First-principles data

YH3 (yttrium trihydride) (space group I4/mmm) by r²SCAN → computed band gap 0.00 eV [experiment: YH3 (P-3c1): band gap 2.45 eV]
BiSbO2I2 (space group Pmma) by HSE06 → computed band gap 1.99 eV
CsBrCl2 (cesium dichlorobromide) (space group R-3m) by G0W0 with spin-orbit coupling → computed band gap 5.13 eV
SbF3 (space group Ama2) by HSE06+D3 → computed band gap 5.74 eV [experiment: optical gap 4.3 eV (UV-vis-NIR absorption edge)]
calcium aluminum germanide CaAl3Ge (space group I4mm) by r²SCAN → computed band gap 0.00 eV
K2Sn2O3 (space group I213) by HSE06 → computed band gap 1.75 eV
CaTiN2 (space group I-42d) by HSE06 → computed band gap 3.78 eV
protactinium tin hydride Pa2SnH4 (space group I4/mcm) by r²SCAN → computed band gap 0.00 eV